crystal & symmetry & case & measured & theory & result \\
\hline
Na₂Bi₂O₃Se & Imm2, #44 & - & - & PBE & lattice constant a 4.741 Å; lattice constant b 4.762 Å; lattice constant c 15.27 Å; density 5.695 g/cm³; mean distance to the nearest neighbour 2.383 Å \\
ordered Zr₀.₅Ti₀.₅S₂ & I-4m2, #119 & -1% isotropic strain within the (110) plane & - & PBEsol & lattice constant a 4.927 Å; lattice constant c 10.30 Å; density 3.553 g/cm³; mean distance to the nearest neighbour 2.422 Å; shortest distance from Zr to its first shell of neighbours 2.471 Å; longest distance from Zr to its first shell of neighbours 2.518 Å \\
PtCrO₂ & C2/m, #12 & [001] axis strained uniaxially by +3% & - & PBE & lattice constant a 4.934 Å; lattice constant b 2.930 Å; lattice constant c 6.541 Å; density 10.19 g/cm³; mean distance to the nearest neighbour 2.004 Å; shortest distance from Cr to its first shell of neighbours 1.985 Å \\
trigonal Se & P3221 & +0.8% uniaxial strain along [11-20] & unstrained Se (P3121): a = 4.366, c = 4.954 Å (powder, X-ray diffraction reference card); unstrained Se (hexagonal (metallic), P3121): density = 4.79 g/cm³ & PBE+D3(BJ) & lattice constant a 4.042 Å; lattice constant c 5.136 Å; density 5.388 g/cm³; mean distance to the nearest neighbour 2.446 Å; shortest distance from Se to its first shell of neighbours 2.446 Å; longest distance from Se to its first shell of neighbours 2.448 Å \\
1T-PdTe₂ & - & -3% isotropic strain within the (0001) plane & unstrained PdTe2 (CdI2 type, P-3m1): a = 4.037, c = 5.132 Å (300 K, powder XRD refinement), density = 8.29 g/cm³ (polycrystal) & PBEsol & lattice constant a 3.918 Å; lattice constant c 5.261 Å; density 8.587 g/cm³; mean distance to the nearest neighbour 2.677 Å; shortest distance from Pd to its first shell of neighbours 2.677 Å; longest distance from Pd to its first shell of neighbours 2.677 Å \\
pre-perovskite PbTiO₃ & I4/m, #87 & +2% isotropic strain within the (001) plane & unstrained PbTiO3 (P4mm): density = 7.78 g/cm³ (ceramic); unstrained PbTiO3 (I4/m): a = 12.385, c = 3.82 Å (293 K, diffraction) & PBEsol & lattice constant a 12.64 Å; lattice constant c 3.735 Å; density 6.750 g/cm³; mean distance to the nearest neighbour 1.917 Å; shortest distance from Ti to its first shell of neighbours 1.773 Å; longest distance from Ti to its first shell of neighbours 1.937 Å \\
ordered Mg₀.₅Cd₀.₅S & R3m, #160 & - & - & PBEsol & lattice constant a 4.065 Å; lattice constant c 19.82 Å; density 3.527 g/cm³; mean distance to the nearest neighbour 2.465 Å; shortest distance from Mg to its first shell of neighbours 2.443 Å; longest distance from Mg to its first shell of neighbours 2.461 Å \\
Li4MnNi3O8 & R-3m & - & - & PBE+U & lattice constant a 5.831 Å; lattice constant c 14.34 Å \\
TaVS5 & I4mm & at 2 GPa & - & PBEsol & lattice constant a 6.242 Å; lattice constant c 10.76 Å; density 3.107 g/cm³; mean distance to the nearest neighbour 2.190 Å; shortest distance from Ta to its first shell of neighbours 2.224 Å; longest distance from Ta to its first shell of neighbours 2.321 Å \\
Sr₂FeTeO₆ & Fm-3m, #225 & - & - & PBEsol & lattice constant a 7.997 Å; density 5.905 g/cm³; mean distance to the nearest neighbour 2.163 Å \\
Hf₃CoAu₅ & R-3, #148 & - & - & PBE & lattice constant a 8.127 Å; lattice constant c 17.20 Å \\
ZrCrCo & Amm2, #38 & - & - & PBE & lattice constant a 8.318 Å; lattice constant b 4.976 Å; lattice constant c 8.333 Å \\
PbCdTe₂ & Pmn2₁, #31 & - & - & PBE & lattice constant a 4.674 Å; lattice constant b 12.16 Å; lattice constant c 4.899 Å; density 6.854 g/cm³; mean distance to the nearest neighbour 2.952 Å \\
GdLa₂Cd₂As₆ & C2/m, #12 & - & - & PBE+U & lattice constant a 21.80 Å; lattice constant b 4.095 Å; lattice constant c 12.29 Å; β of the conventional cell 100.8 ° \\
HfPtSe₂Te₂ & P2/m, #10 & at p = 3 GPa & - & r2SCAN & lattice constant a 6.333 Å; lattice constant b 3.821 Å; lattice constant c 6.062 Å; density 8.907 g/cm³; mean distance to the nearest neighbour 2.629 Å; shortest distance from Pt to its first shell of neighbours 2.538 Å \\
MgZnO2 & P3m1 & -3% uniaxial strain along [0001] & - & PBEsol & lattice constant a 3.300 Å; lattice constant c 4.976 Å; density 4.306 g/cm³; mean distance to the nearest neighbour 1.971 Å; shortest distance from O to its first shell of neighbours 1.964 Å; longest distance from O to its first shell of neighbours 1.987 Å \\
LiFePO₄ & I-4, #82 & AFM, alternating (001) planes & LiFePO4 (Pnma): density = 3.5 g/cm³ & PBEsol & lattice constant a 4.308 Å; lattice constant c 8.996 Å; density 3.138 g/cm³; mean distance to the nearest neighbour 1.675 Å \\
layered LiCoO2 & R-3m & - & a = 2.814, c = 14.043 Å (layered rhombohedral (alpha-NaFeO2 type), hexagonal setting, powder XRD), density = 5.05 g/cm³ (layered rhombohedral) & PBEsol & lattice constant a 2.815 Å; lattice constant c 13.80 Å; density 5.149 g/cm³; mean distance to the nearest neighbour 1.951 Å \\
Ba₂SrCaTi₄O₁₂ & I4/mmm, #139 & - & - & LDA & lattice constant a 5.493 Å; lattice constant c 15.51 Å; density 5.575 g/cm³; mean distance to the nearest neighbour 2.087 Å; shortest distance from Ti to its first shell of neighbours 1.892 Å; longest distance from Ti to its first shell of neighbours 1.986 Å \\
SnSe & - & sheet & - & PBE & lattice constant a 4.286 Å; lattice constant b 4.389 Å; mean distance to the nearest neighbour 2.721 Å; height between the outermost atoms 2.753 Å; shortest distance from Sn to its first shell of neighbours 2.721 Å; longest distance from Sn to its first shell of neighbours 3.236 Å \\
AgAu₂Sn & F-43m, #216 & - & - & PBE & lattice constant a 6.818 Å; density 13.01 g/cm³; mean distance to the nearest neighbour 2.952 Å \\
AgLi5AlSn & R3m & - & - & PBEsol & lattice constant a 4.549 Å; lattice constant c 22.25 Å; density 3.601 g/cm³; mean distance to the nearest neighbour 2.723 Å; shortest distance from Al to its first shell of neighbours 2.629 Å; longest distance from Al to its first shell of neighbours 2.818 Å \\
Mg₂SnSiN₄ & I-4, #82 & [001] axis strained uniaxially by +1.6% & - & PBE & lattice constant a 4.713 Å; lattice constant c 9.030 Å; density 4.163 g/cm³; mean distance to the nearest neighbour 1.900 Å; shortest distance from Mg to its first shell of neighbours 2.092 Å; longest distance from Mg to its first shell of neighbours 2.131 Å \\
Hf₅NbN₆ & C2/m, #12 & -1.5% isotropic strain within the (001) plane & - & PBE & lattice constant a 13.72 Å; lattice constant b 3.147 Å; lattice constant c 6.451 Å; density 13.06 g/cm³; mean distance to the nearest neighbour 2.215 Å; shortest distance from Nb to its first shell of neighbours 2.285 Å \\